Calculated properties

HSE06 gives pyrite-type NiS2 a theoretical Eg^dir of 2.49 eV.
HSE06 gives DyCsSb2Te5 (Pnma, no. 62) (remark: 4f levels left out) a theoretical Eg^dir of 1.33 eV.
HSE06 gives Cu2BaO4 (Cmmm, no. 65) a theoretical Eg^dir of 3.01 eV and a theoretical energy gap including spin-orbit interaction of 2.65 eV.
HSE06 predicts that NbTiLa2O3N3 (Pm, no. 6) has a theoretical Eg^dir of 2.54 eV and a crystallographic density Dx of 6.64 g/cm3.
r2SCAN predicts that AlInP2 (Pmn21, no. 31) has a theoretical Eg^dir of 1.79 eV. As measured, In0.5Al0.5P (zincblende random alloy, F-43m) has a smallest direct gap of 2.6 eV (film, low-temperature optical absorption).
HSE06 gives Al4Rh2O9 (P6322) a theoretical Eg^dir of 4.22 eV, a theoretical energy gap including spin-orbit interaction of 4.15 eV, a crystallographic density Dx of 5.33 g/cm3 and a signed distance to the hull of all other phases (positive above) of 46 meV per atom.
r2SCAN gives Ag2ZnSiSe4 (I-4) a theoretical Eg^dir of 1.40 eV.
r²SCAN+U gives HgCuO2 (P21/c, no. 14) a theoretical Eg^dir of 1.72 eV and a theoretical energy gap including spin-orbit interaction of 1.60 eV.